Computed values

According to r²SCAN+D3(BJ), a substitutional As impurity at the O site (AsO) in Ba$_2$LaO$_6$Ru in R$\bar{3}$ (substitution level 1/18) (remark: not the ground state; doubtful: it includes the strain energy of another functional's geometry) has a substitution energy of 5.43 eV.

According to r²SCAN, Al$_2$Ru$_5$Ta$_2$Ti in P4/mmm has a volume of 14.6 Å³/atom.

According to r²SCAN+SOC, a neutral vacant Cu site (VCu) (4-fold site) in CaCu$_4$La$_2$Si$_4$ in Immm (supercell size: 33 atoms, reference: pure elements) (remark: doubtful: it includes the strain energy of another functional's geometry) has a formation energy of 1.34 eV.

At the r²SCAN level, B substituting for S in Pd3AgS4 in P42/m (1 in 16) shows a substitution energy of 2.47 eV.

At the WC level, the Mg$_3$SeTe$_2$ (010) surface in Cc (20.0 Å thick film) shows a calculated band gap of 2.44 eV.

At the LDA level, Rb2MgFeH6 in P-3m1 shows a bulk modulus of 25 GPa.

According to HSEsol, the As$_3$B$_2$In$_2$Sb (010) surface in Cm (3.7 Å thick film) has a calculated smallest direct gap of 1.905 eV.

At the HSE level, CuPd$_2$Sc$_3$ in P4/mmm (remark: doubtful: it includes the strain energy of another functional's geometry) shows a formation energy of -0.80 eV/atom.

At the optB88-vdW level, a substitutional Sn impurity at the Hg site (SnHg) in cinnabar-type HgSe (substitution level 1/12) (remark: doubtful: it includes the strain energy of another functional's geometry) shows a substitution energy of -0.32 eV.

At the r²SCAN level, a neutral vacant Pd site (VPd) (next to 6 Cu and 6 Pd) in Cu$_2$Pd$_7$ in P$\bar{3}$1m (27-atom supercell) shows a density of states within about 0.4 eV of the Fermi level of 1.211 states/eV per atom.

At the HSE level, Ce3Rh2 in R-3 (remark: doubtful: it includes the strain energy of another functional's geometry) shows a formation energy of -0.69 eV/atom.

At the HSE level, tetragonal BaO$_4$W shows a lattice constant a of 5.655 Å and a lattice constant c of 12.73 Å. When it is measured, a = 5.614, c = 12.715 Å (tetragonal).

At the SOGGA11 level, Ba2AlGa3O8 in P3 (remark: doubtful: this method may have relaxed the cell to another structure than the given one) shows a formation energy of -2.08 eV/atom.

At the GGA-PBEsol level, Cd$_2$GeP$_4$Sn in I$\bar{4}$ shows an electron effective mass of 0.06 m_e.

At the r²SCAN+rVV10 level, a neutral Cu-on-Ti antisite (next to 4 Cu and 8 Ti) in Ti3Cu in P4/mmm (32-atom cell) (remark: doubtful: the average over energy may be far from the value at the Fermi level itself, and can even change the other way) shows a density of states within about 0.4 eV of the Fermi level of 0.973 states/eV per atom.

At the PET-OMAD-S (machine-learned potential) level, the Ag$_2$Zr (100) surface in I4/mmm (7.0 Å thick film) shows a surface energy of 1.78 J/m2.

According to HSE12s, the (110) surface of FeCo3Ni2 in C2/m (9.6 Å film) (remark: doubtful: the run may have ended in a false, metastable or unconverged electronic or spin state) has a density of states within about 0.2 eV of the Fermi level of 0.132 states/eV per atom, a spin polarisation near the Fermi level of 44.44 % and a largest spin moment on one atom of 3.408 μB.

According to HSE06+D3, a 2D slab of SSe$_3$SnZr in Pm (thickness of 2 layers) has a mean distance to the nearest neighbour of 2.614 Å, a height between the outermost atoms of 9.573 Å and a mean spacing of the layers of 6.355 Å.

According to r²SCAN, Sr3InO in Pm-3m has a lattice constant a of 5.205 Å, a density of 4.635 g/cm³, a mean distance to the nearest neighbour of 2.818 Å and a mean distance from In to its 12 nearest neighbours of 3.681 Å.

At the HSE level, AgAl$_3$Y$_4$ in P4/mmm (remark: doubtful: it includes the strain energy of another functional's geometry) shows a formation energy of -0.46 eV/atom.

At the HSE level, MgBe2P2 in P-3m1 shows a lattice constant a of 3.634 Å, a lattice constant c of 6.199 Å, a density of 2.443 g/cm³, a mean distance to the nearest neighbour of 2.293 Å and a shortest distance between two atoms of 2.198 Å. In experiments on it, a = 3.65, c = 6.222 Å (Guinier X-ray powder diffraction).

At the BEEF-vdW level, Ga substituting for B in Ta3B2 in P4/mbm (25% Ga) (remark: doubtful: the average over energy may be far from the value at the Fermi level itself, and can even change the other way) shows a density of states within about 0.4 eV of the Fermi level of 0.342 states/eV per atom.

At the r²SCAN level, the As$_4$In$_5$P (010) surface in Imm2 (10.7 Å thick film) shows an electron affinity of 4.08 eV.

At the r²SCAN level, Cu$_4$InLa in Cmmm shows a volume of 17.4 Å³/atom.